DFT results

PBEsol predicts that ZnSn3Te4 (zinc tin telluride) (P4/mmm) has an atomic volume of 29.1 Å^3/atom.
PET-OMat-S (machine-learned potential) predicts that Fe8Co2Si (iron cobalt silicide) (C2/m) has an atomic volume of 11.3 Å^3/atom.
r2SCAN gives intermetallic Ni3Cu2Al (P-3m1) an atomic volume of 11.1 Å^3/atom.
rev-vdW-DF2 gives TiNi2Te3 (titanium nickel telluride) (P21/m) an atomic volume of 22.2 Å^3/atom.
GFN1-xTB (tight binding) gives As5Ga6Sb (Cm) an atomic volume of 26.2 Å^3/atom.
PBEsol predicts that Zr2TiCo3Cu6 (Fmmm) has an atomic volume of 12.7 Å^3/atom.
r2SCAN+rVV10 predicts that CdSnZn2Te4 (cadmium tin zinc telluride) (I-4) has an atomic volume of 33.4 Å^3/atom.
PBEsol predicts that ScBi2AlO6 (scandium bismuth aluminum oxide) (P21/c) has an atomic volume of 11.8 Å^3/atom.
r2SCAN+rVV10 gives BrCl3Mo (Immm) an atomic volume of 24.2 Å^3/atom.
PBEsol predicts that intermetallic CrPd8 (I4/mmm) has an atomic volume of 14.3 Å^3/atom.
PBEsol gives Y3Ge4 (yttrium germanide) (Cmcm) an atomic volume of 21.4 Å^3/atom.
PBEsol predicts that In2GaP3 (indium gallium phosphide) (C2/m) has an atomic volume of 19.1 Å^3/atom.
SevenNet-0 (machine-learned potential) gives Pt2PdTe6 (platinum palladium telluride) (P-31m) an atomic volume of 25.9 Å^3/atom.
PET-OMat-S (machine-learned potential) predicts that Cu3BiS4 (copper bismuth sulfide) (P-43m) has an atomic volume of 20.6 Å^3/atom.
r2SCAN predicts that Ga2SeSi (I-42d) has an atomic volume of 23.1 Å^3/atom.
PBEsol predicts that AsO8PScV (Cm) has an atomic volume of 11.6 Å^3/atom.
r2SCAN predicts that Sn2Se3 (tin selenide) (R-3c) has an atomic volume of 27.8 Å^3/atom.
PBEsol gives As2Ni4P2PdRh3 (I4mm) an atomic volume of 12.5 Å^3/atom.
SevenNet-l3i5 (machine-learned potential) gives Ba3Cu6GeSi2 (C2/m) an atomic volume of 21.9 Å^3/atom.
PBEsol gives Cd2Cu4Se5Si2Te3 (Cm) an atomic volume of 24.2 Å^3/atom.
When CuPdBiSe3 (P212121) is measured, the volume is 22.66 Å³/atom (diffraction). HSE06 gives CuPdBiSe3 (P212121) an atomic volume of 23.6 Å^3/atom.
Measurements on IrNb (P4/mmm) find a volume of 15.67 Å³/atom (diffraction). PBEsol predicts that CuAu-type IrNb has an atomic volume of 15.5 Å^3/atom.
r2SCAN gives Nb8Co (I4/mmm) an atomic volume of 17.1 Å^3/atom.
GFN1-xTB (tight binding) predicts that GaAlPAs (Cm) has an atomic volume of 22.2 Å^3/atom.